DFT results

1. tetragonal Cu3Ti2 [I4/mmm]: PET-OMat-S (machine-learned potential) atomic volume 13.9 Å^3/atom [experiment: volume = 13.77 Å³/atom (diffraction)]
2. InGa3N2As2 [R3m], at 8 GPa: WC atomic volume 16.7 Å^3/atom
3. V2PdNi3 [P4/mmm]: GGA-PBEsol density ρ 8.990 g/cm^3, nearest-neighbor distance averaged over all atoms 2.522 Å, a-axis length 2.549 Å, c-axis length 10.93 Å, avg. NN distance at the Pd site (12 neighbors) 2.604 Å
4. monoclinic Ni3CoTi4 [Cm], Cm ordered phase, 25% dissimilar pairs: r²SCAN a-axis length 5.708 Å, cell length b 8.067 Å, c-axis length 5.012 Å, density ρ 6.636 g/cm^3, nearest-neighbor distance averaged over all atoms 2.496 Å
5. tetragonal SnAl2ZnLa [I4mm]: GGA-PBEsol DOS within ~0.2 eV of E_F 0.519 states/eV per atom
6. YScCu2O4 [P-3m1], -3.6% biaxial strain in the (0001) plane, other dimensions held: HSE calculated lowest direct bandgap 3.957 eV
7. tetragonal NbHf2Sb [P4/mmm]: RPA@r2SCAN enthalpy of formation -0.38 eV atom⁻¹
8. trigonal TcCaF6 [P312]: PET-MAD-S 1.6 (machine-learned potential) lowest optical phonon frequency at Γ (imaginary shown as negative) 65.79 1/cm
9. Y4SnGeSe2 [P2/m]: WC DOS within ~0.2 eV of E_F 0.260 states/eV per atom
10. tetragonal CrLi2RbO4 [I-42m], ferromagnetic (110) planes stacked antiferromagnetically: GGA-PBEsol atomic volume 13.0 Å^3/atom
11. tetragonal Al4CoCu2 [P4/mmm]: r²SCAN bulk modulus K 134 GPa
12. monoclinic BiScSe3 [P21/m]: LDA (remark: doubtful: it includes the strain energy of another functional's geometry) enthalpy of formation -1.01 eV atom⁻¹
13. monoclinic In4Al2SbPAs4 [Cm]: r²SCAN m_h* (harmonic average over directions) 0.149 m_0
14. WCu4 [I4/m]: SevenNet-l3i5 (machine-learned potential) enthalpy of formation 0.32 eV atom⁻¹
15. monoclinic LuInGe2O7 [C2/m]: GGA-PBEsol m_h* (harmonic average over directions) 2.656 m_0, median optical transition energy 9.197 eV
16. cubic InCs3F6 [Fm-3m]: SCAN+rVV10 calculated electronic band gap 5.92 eV